DFT results

CrTi2SiC4 (No. 156) was studied in DFT-PBEsol, where its heat of formation equals 0.1 eV/atom.
Within PET-MAD-S 1.6+D3(BJ) (machine-learned potential), InVO4 (indium vanadium oxide) (No. 63) (at 5 GPa) is found to have an atomic volume of 13 Å^3/atom. Measurements on InVO4 (Cmcm) at ambient pressure find a volume of 13.53 Å³/atom (diffraction).
YbPd3B2 (ytterbium palladium boride) (No. 191) was studied in SG4, where its atomic volume equals 13 Å^3/atom.
Within evGW@r²SCAN, Ag6AsPSe8 (No. 6) (remark: doubtful: the cells may differ in a second way, such as a distortion that only some of them made, so their differences needn't come from the stated change) is found to have a theoretical band gap of 1.2 eV.
CO2 (No. 136) (at 2 GPa) was studied in rVV10, where its electron effective mass m* equals 0.76 m₀.
Within WC, TlNbF8 (thallium niobium fluoride) (No. 38) is found to have a heat of formation of -2.6 eV/atom.
Within DFT-PBEsol, Zn4TaNbO9 (P3c1) is found to have an atomic volume of 11 Å^3/atom.
Na6Si2O7 (No. 12) was studied in DFT-HSE06, where its theoretical band gap equals 4.1 eV.